Computed values

We ran r²SCAN on SmRh2Ge2(112) surface [P4/nmm, no. 129] and found that its WF is 4.12 eV. We ran r²SCAN+U+rVV10 on MnO(SeO4) [C2/c, no. 15] and found that its elastic shear modulus is 50 GPa and its Young's modulus is 125 GPa. When CsLa2AgSe4 [Cmcm, no. 63] is calculated with DD-r²SCANH with spin-orbit coupling, the calculated E_gap is 2.50 eV. When Ba3PtZrSe4S2 [Cc, no. 9] is calculated with r²SCAN, the bulk modulus K is 40 GPa. We ran r²SCAN on the (100) surface of La3Ir3O11 [Pn-3] and found that its E_surf is 1.35 J/m^2. When Ta4NbRe5(101) surface [Pm, no. 6] is calculated with r²SCAN, the E_surf is 3.18 J/m^2. When CuCrO4 [P-1] is calculated with r²SCAN+U+rVV10, the elastic shear modulus is 36 GPa and the Young's modulus is 90 GPa. When YPt2Al [P63/mmc] is calculated with r²SCAN, the elastic shear modulus is 49 GPa and the Young's modulus is 132 GPa. When Na2Ba3Sr3Ca2B6N12 [R-3m] is calculated with HSE, the magnetic moment is 0.00 μB/atom. When BS [R-3m, no. 166] is calculated with HSE, the calculated E_gap is 3.68 eV. In experiments on it, the band gap is 3.1 eV (rhombohedral layered r-BS, powder, 300 K, UV-visible absorption spectroscopy). When P15S2 [Pc, no. 7] is calculated with r²SCAN+D4, the exfoliation energy is 18.7 meV/Å^2. We ran r²SCAN on LiBiO3 [R-3, no. 148] and found that its surface oxygen vacancy formation energy is 2.15 eV. We ran HSE on SbSi6N7 [P31c, no. 159] and found that its E_f is -0.71 eV atom⁻¹. When Ca4LaAsSe4(110) surface [I4/m, no. 87] is calculated with r²SCAN+rVV10, the E_surf is 0.74 J/m^2. We ran r²SCAN on HfVSi2(100) surface [Pbam, no. 55] and found that its E_surf is 2.10 J/m^2. We ran LDA against the same mixture relaxed again on Sc2Os [I4/mmm] (compare: mixture) and found that its LDA energy relative to the mixture of competing phases is 0.0 meV per atom. We ran GGA-PBEsol on Zr4W3Re5 [R-3m, no. 166] and found that its elastic shear modulus is 66 GPa and its Young's modulus is 182 GPa. We ran r²SCAN on Cs3PS4(101) surface [Pnma, no. 62] and found that its E_surf is 0.21 J/m^2. When Sr16Co7PdMo8O48 [P-1, no. 2] is calculated with HSE, the calculated E_gap is 2.06 eV. We ran r²SCAN on RbLaZnTe3 [Cmcm, no. 63] and found that its magnetic moment is 0.00 μB/atom. We ran r²SCAN on the (01-15) surface of ScInAl2O6 [R3] and found that its E_surf is 1.76 J/m^2. When (NH4)4KMgZn6In2F21 [P1, no. 1] is calculated with r²SCAN, the magnetic moment is 0.00 μB/atom. We ran r²SCAN on Au2InAl2Sn [P-4m2] (temperature: 600, phases: crystal) and found that its V_cryst (AIMD, 600 K) is 21.69 Å³/atom. We ran r²SCAN on Zr8Co7Bi8 [Pm, no. 6] and found that its mean atomic volume is 20.4 Å³/atom.